First-principles data

Experiment gives HoPt2 (Fd-3m) a = 7.586 Å (diffraction). According to RPBE, cubic Laves phase HoPt$_2$ has a cell parameter a of 7.725 Å.

When Cs2AgF4 (Cmce) is measured, the saturation moment per atom is 0.1286 μB (saturation magnetization). At the r²SCAN level, Cs$_2$AgF$_4$ (space group Cmce, #64) shows a magnetic moment of 0.14 Bohr magnetons per atom.

According to PBE+D3, zinc potassium cyanide (space group Fd-3m, #227) has a bulk modulus B of 17 GPa.

At the revTPSS level, NbSe3 (space group P21/m) shows a bulk modulus B of 28 GPa.

In experiments on ErPt2 (Fd-3m), the formation enthalpy is -323.3 kJ/mol, or -1.117 eV/atom (powder, direct synthesis calorimetry). According to BEEF-vdW, with its ensemble's spread, ErPt$_2$ Laves phase has a formation energy from the elements of -1.07 eV/atom.

Experimentally, LaAlO3 (R-3c) has a = 3.79 Å (pseudo-cubic perovskite, single crystal, pseudo-cubic lattice parameter). At the optB88-vdW level, rhombohedral lanthanum aluminum oxide (space group R-3c, #167) shows a cell parameter a of 5.393 Å and a cell parameter along the c axis of 13.155 Å.

Measurements on AgGaSe2 (I-42d) find a volume of 24.26 Å³/atom (diffraction). At the OFR2 level, chalcopyrite silver gallium diselenide (space group I-42d, #122) shows a volume of 24.3 Å³/atom.

According to r2SCAN+rVV10, Nd$_3$Ga$_3$Ge$_2$O$_{10}$S$_3$ (space group P-62c, #190) has a volume of 15.2 Å³/atom.

When V4O7 (P-1) is measured, the Debye temperature is 729 K. At the PBE level, V4O7 (space group P-1) shows a longitudinal acoustic velocity (v$_L$) of 8.22 km s⁻¹, a S-wave velocity V$_S$ of 4.29 km s⁻¹ and a Debye temperature (Θ$_D$) of 657 K.

As measured, CaCO3 (R-3c) has an electronic permittivity of 2.683 (calcite, in the basal plane, extrapolated from visible refractive index, refractive index dispersion). At the r²SCAN level, calcite calcium carbonate (structure relaxed with r2SCAN+D4) shows an ε$_∞$ of 2.63.

Experiment gives SmFeO3 (Pnma) an optical gap of 2.06 eV. According to r2SCAN0, orthoferrite samarium ferrite (space group Pnma, #62) (DFT+U geometry obtained with the r2SCAN functional) (remark: 4f levels left out) has a theoretical band gap E$_g$ of 5.09 eV.

Measurements on Mn2SiO4 (Pnma) find a bulk modulus of 128 GPa (olivine, single crystal, 298 K, adiabatic). At the r²SCAN level, tephroite (manganese(II) orthosilicate) shows a bulk modulus B of 130 GPa.

Measurements on SrCrO4 (P21/c) find a band gap of 2.45 eV (monazite-type, optical absorption). According to DD-RSH-CAM with spin-orbit coupling, SrCrO4 (space group P21/c) (on the r2SCAN structure) has a theoretical band gap E$_g$ of 6.21 eV.

In experiments on Zn2Te3O8 (C2/c), a = 12.681, b = 5.2, c = 11.786 Å (single crystal, single-crystal X-ray diffraction, on the paper's own axes). At the HSE06 level, zincospiroffite (Zn$_2$Te$_3$O$_8$) shows a cell parameter a of 12.837 Å, a b of 5.214 Å, a cell parameter along the c axis of 11.957 Å and a β of 99.90 °.

According to MACE-MPA-0 (a learned potential that was trained on PBE), at its own relaxed structure and not DFT's, cobalt monoboride (space group Pnma, #62) has a formation energy from the elements of -0.35 eV/atom.

Experiment gives CuZn (Pm-3m) a bulk modulus of 116.2 GPa (298 K, adiabatic). At the vdW-DF-cx level, β-brass (CuZn) shows a bulk modulus B of 132 GPa.

When Cs2CrO4 (Pnma) is measured, the volume is 20.71 Å³/atom (diffraction). According to PBEsol, Cs2CrO4 (space group Pnma) has a volume of 20.7 Å³/atom.

At the LDA level, chalcopyrite zinc tin diphosphide (space group I-42d, #122) (remark: without LO-TO splitting) shows an ω$_{max}$(Γ) of 358 cm-1.

At the MS2 level, L12 FeNi$_3$ shows a bulk modulus B of 214 GPa.

At the LAK level, CoP (space group Pnma) shows a magnetic moment of 0.17 Bohr magnetons per atom.

When NaYTe4O10 (P42/nbc) is measured, the volume is 16.82 Å³/atom (298 K, diffraction). According to LDA, NaYTe$_4$O$_{10}$ (space group P4$_2$/nbc, #133) has a volume of 15.9 Å³/atom.

At the PBE0 level, 1T-VSe2 (space group P-3m1) (remark: without LO-TO splitting) shows an ω$_{max}$(Γ) of 342 cm-1.

In experiments on BaZn2As2 (tetragonal ThCr2Si2-type (beta), I4/mmm), the band gap is 0.23 eV (ceramic, four-probe dc conductivity). At the TASK level, α-BaZn$_2$As$_2$ (space group Pnma, #62) (structure from r2SCAN relaxation) shows a theoretical band gap E$_g$ of 1.05 eV.

When GdN (Fm-3m) is measured, the formation enthalpy is -331 kJ/mol (rock salt). According to rVV10, rock-salt gadolinium mononitride has a formation energy from the elements of -1.69 eV/atom.

According to optB86b-vdW, Ni$_2$HfGa (space group Fm-3m, #225) has a formation energy from the elements of -0.57 eV/atom.

Measurements on WC (P-6m2) find a cohesive energy of 8.31 eV per atom (hexagonal, atomization energy from thermochemical data at 298 K). At the r2SCAN+rVV10 level, δ-tungsten monocarbide shows an energy of cohesion of 8.26 eV/atom.

According to vdW-DF-cx, Ba2CuTeO6 (space group C2/m, no. 12) has a cell parameter a of 10.200 Å, a b of 5.694 Å, a cell parameter along the c axis of 10.211 Å and a β of 108.19 °.

In the lab, LiAlSi2O6 (C2/c) shows a bulk modulus of 147.7 GPa (single crystal, single-crystal X-ray P-V data to 3.19 GPa). At the vdW-DF2 level, spodumene (LiAlSi$_2$O$_6$) shows a bulk modulus B of 127 GPa.

In experiments on MnTiO3 (R-3), the formation enthalpy is -2.8162 eV/atom (pyrophanite, 298.15 K). At the rVV10 level, pyrophanite (manganese(II) titanate) shows a formation energy from the elements of -2.59 eV/atom.

According to vdW-DF-cx, NaAsS$_2$ (space group P2$_1$/c, #14) has a formation energy from the elements of -0.64 eV/atom.

According to HISS, 1T-platinum(IV) sulfide (using the r2SCAN-rVV10 relaxed structure) has a theoretical minimum direct energy gap of 2.04 eV.

At the PBE0 level, titanium dodecaberyllide (space group I4/mmm, #139) shows a formation energy from the elements of -0.15 eV/atom.